Ag3InSr2 (Cm) by DFT (PBEsol) => volume 25.6 Å³/atom
O6SrTa2 (C2/m) by DFT-LDA => volume 14.0 Å³/atom [experiment: O6SrTa2 (Pnma): volume 13.12 Å³/atom (diffraction)]
AlGaSb2 (P3m1), +2% uniaxial deformation along [0001] by PET-OMAD-S+D3(BJ) (machine-learned potential) => volume 28.1 Å³/atom
Ir2Ru (Immm) by DFT-LDA => volume 13.6 Å³/atom
MoS3Se5W3 (P3m1), under biaxial strain of +2% in the (0001) plane by rVV10 => volume 20.9 Å³/atom
CuMoZn2 (P4/mmm) by HISS => volume 13.6 Å³/atom
Sr2AgP (R-3m) by DFT (r2SCAN) => volume 33.0 Å³/atom
YTeI (P4/nmm) by vdW-DF2 => volume 35.2 Å³/atom
CdS3Te2Zn4 (R3m), under biaxial strain of +0.75% in the (11-20) plane by DFT (PBEsol) => volume 23.9 Å³/atom
S2SeTeZn4 (I-42m) by MACE-MPA-0 (machine-learned potential) => volume 23.4 Å³/atom
Co3LaPd2 (Cmmm), -2% uniaxial deformation along [010] by DFT (r2SCAN) => volume 16.3 Å³/atom
HfRhPtMg (I-4m2) by optB86b-vdW => volume 16.3 Å³/atom
AlSi2Y2 (Immm), under biaxial strain of -1% in the (001) plane by HISS => volume 19.8 Å³/atom [experiment: unstrained AlSi2Y2 (Immm): volume 20.17 Å³/atom (diffraction)]
OZr3 (R-3c) by DFT (PBEsol) => volume 17.4 Å³/atom [experiment: volume 17.83 Å³/atom (diffraction)]
NbCo2Al3 (P4/mmm) by MACE-MPA-0 (machine-learned potential) => volume 13.2 Å³/atom
Al2Hf6Pt (P-62m), at a pressure of 6 GPa by PET-MAD-S 1.6 (machine-learned potential) => volume 19.1 Å³/atom
As2S2Se (R-3m) by rVV10 => volume 22.3 Å³/atom
As2NbSi2Ti (P4mm) by PET-OMat-S (machine-learned potential) => volume 16.2 Å³/atom
S2Sn (Fd-3m) by MACE-MPA-0 (machine-learned potential) => volume 23.8 Å³/atom
Pd4SeTe7 (P3m1) by DFT (r2SCAN) => volume 24.5 Å³/atom
Lu2Ti2O7 (C2/m), -1.5% uniaxial strain along [001] by hybrid DFT (HSE06) => volume 14.2 Å³/atom
Mo3S5Te (P3m1) by vdW-DF3-opt1 => volume 18.6 Å³/atom
Al3CuNiRu (Amm2) by hybrid DFT (HSE06) => volume 13.1 Å³/atom
Al3As7Ga2In2 (R3m) by DFT (PBEsol) => volume 24.3 Å³/atom
La4O9Sc2 (P-3m1) by DFT (r2SCAN) => volume 14.7 Å³/atom
NbZr2 (P6/mmm) by DFT (r2SCAN) => volume 21.0 Å³/atom
Al3Ni2Y (P6/mmm) by DFT (PBEsol) => volume 15.5 Å³/atom
Pt2Mo-type VNi2 (Immm), -1.6% biaxial strain in the (010) plane by HSE12s => volume 10.8 Å³/atom [experiment: unstrained VNi2 (Immm): volume 11.57 Å³/atom (diffraction)]
Cd4MgS5 (R3m) by PET-OMAD-S (machine-learned potential) => volume 24.3 Å³/atom
C2LiLuO6 (R-3), +2.4% uniaxial deformation along [0001] by MACE-MPA-0 (machine-learned potential) => volume 10.9 Å³/atom
CdHgS2 (Cm) by r²SCAN0 => volume 25.3 Å³/atom
AgAl2LiS4 (I-42m) by LAK => volume 20.9 Å³/atom